Simulation summary

TiSnS3Se [P3m1], +2.4% biaxial strain in the (0001) plane, other dimensions held / DFT-HSE06 (remark: doubtful: the step to a band edge, which was taken from another method's bands, may not hold here) / calculated E_g^dir 1.003 eV
H2HfTeO6 [R-3] / MACE-MPA-0 (machine-learned potential) / mean atomic volume 9.4 A^3/atom
Sc4InN5 [C2/m], -1% biaxial strain in the (001) plane / DFT-PBEsol / mean atomic volume 11.3 A^3/atom
NbSe2, sheet, -1.2% biaxial strain in its plane / DFT-r2SCAN / average DOS within approximately ±0.2 eV of the Fermi level 0.866 states/eV per atom / energy difference ΔE with respect to the unstrained lattice 4.621 meV per atom / average in-plane stress σ_2D (+ tensile, − compressive) -1.653 N/m
Mo5RuAl2 [P-4m2] / DFT-PBEsol / unit-cell edge length a 4.891 Å / lattice parameter c 4.916 Å / density 8.964 g cm⁻³ / ⟨d_NN⟩ 2.511 Å / minimum first-shell distance around Al 2.717 Å / longest center-to-vertex distance in the Al coordination polyhedron 2.759 Å
CuMnSeTe [Fmm2] / DFT-PBE (remark: not the ground state) / total magnetic moment per atom 0.01 μB/atom
Cd2SeTe [R3m], +1% biaxial strain in the (0001) plane / r2SCAN+rVV10 / mean atomic volume 31.8 A^3/atom
ZnCdTe2 [P-4m2] / DFT-r2SCAN / mean atomic volume 31.5 A^3/atom
Mo3TlN [Pm-3m] / DFT-r2SCAN / incompressibility 245 GPa
BAl2NP2 [P3m1] / DFT-PBE / ΔH_f -0.48 eV atom⁻¹
EuBi2O4Br [P4/mmm], -1.2% biaxial strain in the (001) plane / DFT-PBE / maximum atom-resolved spin moment 5.999 μB / energy difference ΔE with respect to the unstrained lattice 3.617 meV per atom / average in-plane stress (tensile positive) -2.470 GPa
VC [P-6m2] / DFT-PBE / mean atomic volume 9.4 A^3/atom; vs measured: VC (Fm-3m): volume 9.14 Å³/atom (diffraction)
W2Mo [P-3m1], +0.75% biaxial strain in the (0001) plane / EAM (force field) (remark: without LO-TO splitting) / ω_max(Γ) 238 1/cm
HfZr4S10 [R-3m] / DFT-PBE / mean atomic volume 20.4 A^3/atom
TlAlO2 [Fd-3m], on the lattice of CsAlO2 / HSE06@PBE / calculated E_g 3.49 eV
HfTi3Si3Ge [Pm] / PET-OMAD-S (machine-learned potential) / incompressibility 141 GPa